DFT results

| Formula | Symmetry | System | Theory | Remark | Highest zone-center phonon frequency [cm⁻¹] | observed |
|---|---|---|---|---|---|---|
| Zr2Se | P63/mmc | +1.5% biaxial strain in the (11-20) plane, other dimensions held | DFT-PBEsol | without LO-TO splitting | 230 | - |
| YSc3Al4Si4 | Cm, No. 8 | - | DFT (r2SCAN) | without LO-TO splitting | 388 | - |
| Cu3N | Pm-3m | +2.25% biaxial strain in the (001) plane | DFT (r2SCAN) | without LO-TO splitting | 711 | Cu3N (cubic anti-ReO3, Pm-3m): highest zone-centre phonon 629.1 cm⁻¹ (film, FTIR reflectivity and transmissivity) |
| In8P3As4Sb | Pm, No. 6 | - | PET-OMAD-S (machine-learned potential) | without LO-TO splitting | 314 | - |
| BaCa2Br6 | P-31m, No. 162 | +2.4% strain applied along the [0001] axis | DFT (r2SCAN) | without LO-TO splitting | 212 | - |
| YRh3P | I4mm, No. 107 | - | PET-OMAD-S (machine-learned potential) | without LO-TO splitting | 468 | - |
| Ga3NP2 | Pmm2, No. 25 | - | DFT (r2SCAN) | without LO-TO splitting | 595 | - |
| TaGe | I41md | on the lattice of TaP | DFT-PBEsol | without LO-TO splitting | 320 | - |